{"formula": "Ag13Ga2", "sg": "P-1", "xc": "r²SCAN", "shear modulus G [GPa]": 24, "modulus of elasticity in tension [GPa]": 67}
{"formula": "Y4MgS2", "sg": "Cmcm", "xc": "r2SCAN+rVV10", "shear modulus G [GPa]": 35, "modulus of elasticity in tension [GPa]": 90}
{"formula": "layered perovskite lanthanum dititanate", "sg": "P2_1, no. 4", "xc": "r2SCAN+rVV10", "shear modulus G [GPa]": 73, "modulus of elasticity in tension [GPa]": 189}
{"formula": "MgCr2Se4", "sg": "Fd-3m", "xc": "r2SCAN+rVV10", "shear modulus G [GPa]": 28, "modulus of elasticity in tension [GPa]": 76}
{"formula": "SrRh4As3", "sg": "Pnma", "xc": "r²SCAN", "shear modulus G [GPa]": 51, "modulus of elasticity in tension [GPa]": 133}
{"formula": "Ti2CN", "sg": "R-3m, no. 166", "xc": "r²SCAN", "shear modulus G [GPa]": 208, "modulus of elasticity in tension [GPa]": 501, "experiment": "Ti2CN (alloy, Fm-3m): Young's modulus 430 GPa (sound velocity)"}
{"formula": "ordered spinel LiAl5O8", "xc": "r²SCAN", "shear modulus G [GPa]": 133, "modulus of elasticity in tension [GPa]": 331}
{"formula": "Ta2TcOs", "sg": "Fm-3m, no. 225", "xc": "r²SCAN", "shear modulus G [GPa]": 136, "modulus of elasticity in tension [GPa]": 353}